When magnesium indium selenide (MgIn2Se4) (space group I-42m, No. 121) is calculated with r2SCAN+rVV10, the theoretical band gap E_g is 1.53 eV.

When MgMn(BO3)2 (space group R-3, No. 148) is calculated with r2SCAN+U, the volume per atom is 8.7 Å³/atom.

When Tl3SbS4 (space group I-43m) is calculated with r2SCAN, the volume per atom is 29.4 Å³/atom. Experimentally, Tl3SbS4 (P1) has a volume of 27.74 Å³/atom (diffraction).

When Hg3Se2F2 (space group I2_13, No. 199) is calculated with HSE06, the theoretical minimum direct energy gap is 2.94 eV.

When Cs3Ge5H (space group P6_3/mmc, No. 194) is calculated with r2SCAN+rVV10, the crystal density is 3.83 g/cc and the crystal binding energy relative to isolated atoms is 2.89 eV per atom.

When K4(B3H8)2(B12H12) (space group C2/m) is calculated with r2SCAN, the crystal density is 1.17 g/cc, the E_compound − E_competing phases is 40 meV per atom and the crystal binding energy relative to isolated atoms is 3.93 eV per atom.

When BeHPO4·5H2O (space group P1) is calculated with r2SCAN, the theoretical minimum direct energy gap is 5.76 eV.

We ran PBE on YRh5 (space group P6/mmm, No. 191) and found that its shear modulus μ is 77 GPa and its modulus of elasticity is 201 GPa.

When C15 TaCo2 (space group Fd-3m) is calculated with PBE, the crystal density is 13.05 g/cc, the E_compound − E_competing phases is 21 meV per atom, the crystal binding energy relative to isolated atoms is 6.29 eV per atom and the density of states at the Fermi energy is 1.32 per eV per atom. Experiment gives TaCo2 (α, MgZn2 type, P63/mmc) a density of 12.73 g/cm³ (X-ray density, X-ray diffraction).

When Cs2MnCl6 (space group Fm-3m, No. 225) is calculated with r2SCAN+U+rVV10, the magnetic moment is 0.00 μB per atom.

We ran r2SCAN on LiCo2H2 (space group P-3m1) (remark: the magnetic order is undecided) and found that its magnetic moment is 0.70 μB per atom.

When LiBaMnAs2 (space group I-4m2) is calculated with r2SCAN, the crystal density is 5.07 g/cc, the E_compound − E_competing phases is 45 meV per atom, the crystal binding energy relative to isolated atoms is 3.48 eV per atom and the density of states at the Fermi energy is 0.23 per eV per atom.